DFT results

SnSSe (space group #12) / PBEsol0 (remark: doubtful: the k-points may have missed a band edge, or a crossing of bands) / calculated band gap 1.96 eV [observed: SnSSe (alloy, P-3m1): band gap = 1.59 eV (nanostructure, diffuse reflectance)]